Calculated properties

1. ordered Mg₀.₈Cd₀.₂Te (101̄0) surface (space group P3m1, trigonal): r2SCAN+rVV10 surface energy 0.41 J m⁻²
2. K₃NaRu₂O₈ (001) surface (space group C2/c, monoclinic): DFT-r2SCAN surface energy 0.36 J m⁻²
3. Y2BeO4 (space group Pnma): DFT-r2SCAN shear elastic modulus 64 GPa, Young's modulus E 163 GPa
4. Y2Ru2O7 (space group Fd-3m), (111) surface: DFT-r2SCAN (remark: may be polar) surface energy 1.30 J m⁻²
5. K2CN2 (space group C2/m): DFT-r2SCAN lattice thermal conductivity κa at 300 K from r2SCAN BTE calculations 2.40 W/mK, b-axis lattice thermal conductivity at 300 K from the Boltzmann transport equation with r2SCAN 2.22 W/mK, κL along c at 300 K (r2SCAN-BTE) 2.71 W/mK, thermal-conductivity-weighted median phonon mean free path at 300 K from r2SCAN BTE calculations 5.5 nm, isotopically pure average lattice thermal conductivity at 300 K (r2SCAN, BTE) 2.54 W/mK, r2SCAN BTE 4ph share of heat-carrying phonon scattering at T = 300 K 35.0 %
6. Ga₂Si₂O₇ (space group P2₁/c, monoclinic): DFT-HSE06 κph(300 K) along a from HSE06 Boltzmann transport calculations 10.31 W/mK, HSE06 phonon thermal conductivity in the b direction at 300 K from Boltzmann transport theory 10.67 W/mK, c-axis κl at T = 300 K obtained by solving the BTE at the HSE06 level 8.85 W/mK, phonon MFP at 50% of cumulative κL at 300 K from the HSE06 Boltzmann transport equation 80.3 nm, Tr(κL)/3 of the isotope-pure crystal at 300 K from the phonon Boltzmann equation with HSE06 10.13 W/mK, four-phonon scattering fraction for heat-carrying phonons at 300 K (BTE, HSE06) 5.9 %
7. cristobalite-type GeO₂ (space group P4₁2₁2, tetragonal): r2SCAN with independent particles and HSE06's gap, where absorption reaches 1 per μm (remark: 0.45 eV above the gap) photon energy at which the absorption coefficient reaches 1 μm⁻¹ 5.90 eV
8. ordered SnSe₀.₅S₀.₅ (110) surface (space group P2₁/m, monoclinic): r2SCAN+rVV10 surface energy 0.39 J m⁻²
9. Hg₆Si₂O₇ (111̄) surface (space group C2/m, monoclinic): DFT-r2SCAN surface energy 0.44 J m⁻²
10. Li₂HgPb (space group F4̄3m, cubic): r2SCAN+rVV10 enthalpy of formation -0.29 eV/atom
11. Mg4NiIn (space group Immm), (011) surface, no spin: DFT-r2SCAN surface energy 0.65 J m⁻²
12. MnVO₄ (space group Imma, orthorhombic): DFT-r2SCAN thermal-conductivity-weighted median phonon mean free path at 300 K from r2SCAN BTE calculations 31.0 nm, r2SCAN BTE 4ph share of heat-carrying phonon scattering at T = 300 K 7.4 %
13. Sc₇P₃ (space group P6₃mc, hexagonal): r2SCAN, with independent particles k_film(248 nm) 2.02, n (film, λ = 248 nm) 2.09
14. RbAuS₂ (space group P4/mbm, tetragonal): G0W0 with the Bethe-Salpeter equation (from r2SCAN) energy of the lowest-lying direct excitonic state at the G₀W₀+BSE level 2.16 eV, calculated binding energy of the exciton associated with the optical gap 0.74 eV
15. Sc3Al5O12 (space group Ia-3d), (100) surface: DFT-r2SCAN surface energy 1.74 J m⁻²
16. Ag₂MgSiTe₄ (space group I4̄2m, tetragonal): strained cells' levels (r2SCAN, without spin-orbit coupling) deformation potential constant E1 for electrons 4.1 eV
17. Hg₃Te₂Br₂ (space group I2₁3, cubic): r2SCAN+rVV10 total magnetic moment per atom 0.00 μ_B/atom
18. TeOF2 (space group P21): perturbation theory for the dielectric response (r2SCAN) ε∞ (polaron model input) 3.24
19. FeSiB (space group C2/m, monoclinic): DFT-r2SCAN enthalpy of formation -0.17 eV/atom
20. Sr₅Ti₂N₆ (space group C2/c, monoclinic): DFT-HSE06 calculated E_gap 2.66 eV
21. LiPN₂ (space group I4̄2d, tetragonal): DFT-r2SCAN average volume per atom 9.3 Å³/atom [experiment: volume 9.31 Å³/atom (diffraction)]
22. Rh4ZnSi2 (space group P4/mmm): DFT-r2SCAN ρph(300 K) along the best-conducting direction (r2SCAN) 4.77 uOhm cm
23. BaHg₂Bi (space group Pnma, orthorhombic): DFT-r2SCAN average volume per atom 33.3 Å³/atom
24. Mg₅Pd₂Ga₅ (space group C2/m, monoclinic): Meep, on r2SCAN dense-line contrast of the mask 93.9 %, two-pitch best-focus delta of the mask 17.6 nm
25. TlBaAg₂Te₄ (space group I4mm, tetragonal): r2SCAN+rVV10 crystallographic density Dx 7.30 g/cm3, signed distance to the hull of all other phases (positive above) -2 meV/atom, cohesive energy 3.28 eV/atom, total DOS at the Fermi energy 0.19 per eV per atom
26. NiVO₄ (space group C2/c, monoclinic), temperature: 300: Boltzmann equation in r2SCAN mode-averaged phonon linewidth normalized by frequency at 300 K with the r2SCAN meta-GGA 1.4 %, fractional contribution of intermode tunnelling to κph at T = 300 K from the phonon Boltzmann equation in r2SCAN 2.96 %
27. CuPdSbS₃ (space group P2₁2₁2₁, orthorhombic): r2SCAN+rVV10 shear elastic modulus 25 GPa, Young's modulus E 66 GPa
28. Ag2ZnSiO4 (space group Pc), wavelength: 450, thickness: 600, diameter: 10, bias: 0.5, gap: HSE06, bands: semilocal: HSE06, with r2SCAN's spin-orbit correction calculated bandgap of the photodiode absorber 2.17 eV
29. Ca₅Au₄ (space group P2₁/c, monoclinic): r2SCAN+rVV10 average volume per atom 25.7 Å³/atom [experiment: volume 26.10 Å³/atom (diffraction)]
30. As₂TeSe₂ (space group C2/m, monoclinic): DFT-r2SCAN shear elastic modulus 12 GPa, Young's modulus E 30 GPa
31. Ga₂TeS₂ (space group I4₁md, tetragonal): r2SCANh total magnetic moment per atom 0.00 μ_B/atom
32. Ca₂Sc₂Pb₂O (space group I4/mmm, tetragonal): DFT-r2SCAN total magnetic moment per atom 0.00 μ_B/atom